Simulation summary

compound; space group; measured; theory; cell volume per atom [Å^3/atom]
GeSe; P63mc; GeSe (Pnma): volume = 22.57 Å³/atom (diffraction); optB86b-vdW; 24.5